Simulation summary

Compound; Space group; System; Functional; Remark; Result; lab value
O2 Pt1 Zn1; No. 115; temperature: 300; Boltzmann equation in the hybrid HSE06; -; "mean phonon thermal conductivity at 300 K from Boltzmann transport with the HSE06 hybrid functional 41.05 W/(m·K); LTC in the most thermally resistive direction at 300 K from the phonon Boltzmann equation at the HSE06 level 22.03 W/(m·K); κph anisotropy ratio (max/min, 300 K, HSE06-BTE) 2.29; average phonon linewidth-to-frequency ratio at 300 K from the Boltzmann transport equation with HSE06 0.50 %; HSE06 BTE fraction of phonon thermal conductivity arising from intermode tunneling at 300 K 0.22 %"; -
Mo1 N4 Si1; No. 160; temperature: 300, grain: 20; Boltzmann equation in the hybrid HSE06; -; "mean phonon thermal conductivity at 300 K from Boltzmann transport with the HSE06 hybrid functional 135.36 W/(m·K); LTC in the most thermally resistive direction at 300 K from the phonon Boltzmann equation at the HSE06 level 110.37 W/(m·K); κph anisotropy ratio (max/min, 300 K, HSE06-BTE) 1.34; average phonon linewidth-to-frequency ratio at 300 K from the Boltzmann transport equation with HSE06 0.21 %; HSE06 BTE fraction of phonon thermal conductivity arising from intermode tunneling at 300 K 0.07 %; orientation-averaged phonon thermal conductivity at 300 K for a crystallite size of 20 nm, calculated with the HSE06 hybrid functional 21.9 W/(m·K)"; -
Al3 As4 Ga1; No. 215; temperature: 300; Boltzmann equation in the hybrid HSE06; -; "mean phonon thermal conductivity at 300 K from Boltzmann transport with the HSE06 hybrid functional 49.11 W/(m·K); LTC in the most thermally resistive direction at 300 K from the phonon Boltzmann equation at the HSE06 level 49.11 W/(m·K); κph anisotropy ratio (max/min, 300 K, HSE06-BTE) 1.00; average phonon linewidth-to-frequency ratio at 300 K from the Boltzmann transport equation with HSE06 0.29 %; HSE06 BTE fraction of phonon thermal conductivity arising from intermode tunneling at 300 K 0.55 %"; -
Cu3In2CmO6; C2/m; temperature: 300, grain: 50; Boltzmann equation in the hybrid HSE06; without scattering by spins; "mean phonon thermal conductivity at 300 K from Boltzmann transport with the HSE06 hybrid functional 7.53 W/(m·K); LTC in the most thermally resistive direction at 300 K from the phonon Boltzmann equation at the HSE06 level 6.35 W/(m·K); κph anisotropy ratio (max/min, 300 K, HSE06-BTE) 1.45; orientation-averaged phonon thermal conductivity at 300 K for a crystallite size of 50 nm, calculated with the HSE06 hybrid functional 3.8 W/(m·K)"; -
calcite-type AlBO3; R-3c; temperature: 300; Boltzmann equation in the hybrid HSE06; -; "mean phonon thermal conductivity at 300 K from Boltzmann transport with the HSE06 hybrid functional 42.17 W/(m·K); LTC in the most thermally resistive direction at 300 K from the phonon Boltzmann equation at the HSE06 level 40.64 W/(m·K); κph anisotropy ratio (max/min, 300 K, HSE06-BTE) 1.06; average phonon linewidth-to-frequency ratio at 300 K from the Boltzmann transport equation with HSE06 0.60 %; HSE06 BTE fraction of phonon thermal conductivity arising from intermode tunneling at 300 K 1.00 %"; -
LuCuO2; R-3m; temperature: 300; Boltzmann equation in the hybrid HSE06; -; "mean phonon thermal conductivity at 300 K from Boltzmann transport with the HSE06 hybrid functional 27.08 W/(m·K); smallest eigenvalue of the HSE06 κl tensor at 300 K 23.4 W/(m·K); κph anisotropy ratio (max/min, 300 K, HSE06-BTE) 1.47; average phonon linewidth-to-frequency ratio at 300 K from the Boltzmann transport equation with HSE06 1.34 %; HSE06 BTE fraction of phonon thermal conductivity arising from intermode tunneling at 300 K 0.34 %"; -
Cs1 Cu1 O1; No. 139; temperature: 300; Boltzmann equation in the hybrid HSE06; -; "mean phonon thermal conductivity at 300 K from Boltzmann transport with the HSE06 hybrid functional 0.87 W/(m·K); LTC in the most thermally resistive direction at 300 K from the phonon Boltzmann equation at the HSE06 level 0.86 W/(m·K); κph anisotropy ratio (max/min, 300 K, HSE06-BTE) 1.05; average phonon linewidth-to-frequency ratio at 300 K from the Boltzmann transport equation with HSE06 4.40 %; HSE06 BTE fraction of phonon thermal conductivity arising from intermode tunneling at 300 K 17.00 %"; -
Be5 Pt1 Te6; No. 131; temperature: 300; Boltzmann equation in the hybrid HSE06; -; "mean phonon thermal conductivity at 300 K from Boltzmann transport with the HSE06 hybrid functional 28.20 W/(m·K); LTC in the most thermally resistive direction at 300 K from the phonon Boltzmann equation at the HSE06 level 9.63 W/(m·K); κph anisotropy ratio (max/min, 300 K, HSE06-BTE) 3.89; average phonon linewidth-to-frequency ratio at 300 K from the Boltzmann transport equation with HSE06 0.24 %; HSE06 BTE fraction of phonon thermal conductivity arising from intermode tunneling at 300 K 0.94 %"; -
InGa4N5; I-4m2; temperature: 300; Boltzmann equation in the hybrid HSE06; -; "mean phonon thermal conductivity at 300 K from Boltzmann transport with the HSE06 hybrid functional 94.03 W/(m·K); LTC in the most thermally resistive direction at 300 K from the phonon Boltzmann equation at the HSE06 level 59.13 W/(m·K); κph anisotropy ratio (max/min, 300 K, HSE06-BTE) 1.89; average phonon linewidth-to-frequency ratio at 300 K from the Boltzmann transport equation with HSE06 0.20 %; HSE06 BTE fraction of phonon thermal conductivity arising from intermode tunneling at 300 K 0.00 %"; InGa4N5 (alloy, P63mc): thermal conductivity = 4.7 W/(m K) (film, doped, 125 nm, along c, 295 K, time-domain thermoreflectance)
B2 Ba1 Hf1 O6; No. 148; temperature: 300; Boltzmann equation in the hybrid HSE06; -; "mean phonon thermal conductivity at 300 K from Boltzmann transport with the HSE06 hybrid functional 2.64 W/(m·K); LTC in the most thermally resistive direction at 300 K from the phonon Boltzmann equation at the HSE06 level 1.57 W/(m·K); κph anisotropy ratio (max/min, 300 K, HSE06-BTE) 2.03; average phonon linewidth-to-frequency ratio at 300 K from the Boltzmann transport equation with HSE06 3.70 %; HSE06 BTE fraction of phonon thermal conductivity arising from intermode tunneling at 300 K 10.74 %"; -
delafossite CuScO2; No. 166; temperature: 300; Boltzmann equation in the hybrid HSE06; -; "mean phonon thermal conductivity at 300 K from Boltzmann transport with the HSE06 hybrid functional 31.72 W/(m·K); LTC in the most thermally resistive direction at 300 K from the phonon Boltzmann equation at the HSE06 level 24.70 W/(m·K); κph anisotropy ratio (max/min, 300 K, HSE06-BTE) 1.85; average phonon linewidth-to-frequency ratio at 300 K from the Boltzmann transport equation with HSE06 1.19 %; HSE06 BTE fraction of phonon thermal conductivity arising from intermode tunneling at 300 K 0.47 %"; -
Cu1 O2 Zn1; No. 115; temperature: 300; Boltzmann equation in the hybrid HSE06; without scattering by spins; "mean phonon thermal conductivity at 300 K from Boltzmann transport with the HSE06 hybrid functional 19.15 W/(m·K); LTC in the most thermally resistive direction at 300 K from the phonon Boltzmann equation at the HSE06 level 15.63 W/(m·K); κph anisotropy ratio (max/min, 300 K, HSE06-BTE) 1.34"; -